DFT results

Q: What does PET-OMat-S (machine-learned potential) give for ordered Ta0.5Nb0.5N (space group P-62m)?
A: The V/N is 11.0 Å³ per atom.

Q: What does r²SCAN give for TiWB2 (space group Pmc21)?
A: The V/N is 10.3 Å³ per atom.

Task: estimate the r²SCAN result for Ta5W3 (space group R32).
Answer: V/N 17.6 Å³ per atom

Q: What does PBEsol give for Nb2CrFe3 (space group P63/mmc)?
A: The V/N is 12.6 Å³ per atom.

Q: What does r²SCAN give for Hf5Zr3Pt2Cu2 (space group Cm)?
A: The V/N is 19.2 Å³ per atom.

Q: What does r²SCAN give for In2GaAlTe4 (space group C2)?
A: The V/N is 33.8 Å³ per atom.

Q: What does HSE06 give for Ca2Mg10AlIn2Ga (space group C2)?
A: The V/N is 23.7 Å³ per atom.

Q: What does r²SCAN give for Mg2HfZr3N6 (space group C2/m)?
A: The V/N is 11.5 Å³ per atom.

Task: estimate the PBEsol result for Hf2Zr3Rh3 (space group Immm).
Answer: V/N 18.1 Å³ per atom

Q: What does r²SCAN give for Mg6STe4Se (space group C2)?
A: The V/N is 23.9 Å³ per atom.

Task: estimate the r²SCAN result for BaIn4Ge2 (space group P42/mnm).
Answer: V/N 27.1 Å³ per atom

Q: What does r²SCAN give for La4RuAu3 (space group Pmm2)?
A: The V/N is 26.7 Å³ per atom.

Task: estimate the PET-OMat-S (machine-learned potential) result for HoFe3BC (space group P63/mmc).
Answer: V/N 10.6 Å³ per atom

Q: What does TM give for Ca4H3F5 (space group P-43m)?
A: The V/N is 13.4 Å³ per atom.

Q: What does r²SCAN+D3(BJ) give for CuAsSe2 (space group Pnma)?
A: The V/N is 21.7 Å³ per atom.

Task: estimate the r²SCAN+D3(BJ)-ATM+SOC result for S (space group P3221).
Answer: V/N 25.3 Å³ per atom
In experiments on S (Fddd), the volume is 25.78 Å³/atom (diffraction).

Q: What does SevenNet-l3i5 (machine-learned potential) give for BaPdMnGa (space group Cm)?
A: The V/N is 25.0 Å³ per atom.

Q: What does PET-OMat-S (machine-learned potential) give for NiCu8 (space group I4/mmm)?
A: The V/N is 11.6 Å³ per atom.

Q: What does PET-MAD-S 1.6 (machine-learned potential) give for Mg2La3In (space group P4/mmm)?
A: The V/N is 31.4 Å³ per atom.

Q: What does PBEsol give for YS2 (space group P-1)?
A: The V/N is 22.1 Å³ per atom.

Q: What does r²SCAN give for BSi2P (space group I-42d)?
A: The V/N is 15.2 Å³ per atom.

Task: estimate the r²SCAN+rVV10 result for Zr3NbN4 (space group R-3m).
Answer: V/N 11.6 Å³ per atom

Task: estimate the SevenNet-0 (machine-learned potential) result for Ba2Bi2O2Te3 (space group C2/m).
Answer: V/N 31.4 Å³ per atom

Task: estimate the vdW-DF2 result for ZrSnSe4 (space group P2/c).
Answer: V/N 29.7 Å³ per atom